Calculated properties

Formula, Symmetry, Theory, V/N [Å³/atom], experiment
A15 Cr₃Pt, -, DFT-r2SCAN, 12.5, volume = 13.03 Å³/atom (diffraction)
LiSc2TaO6, R3, DFT-r2SCAN, 11.5, -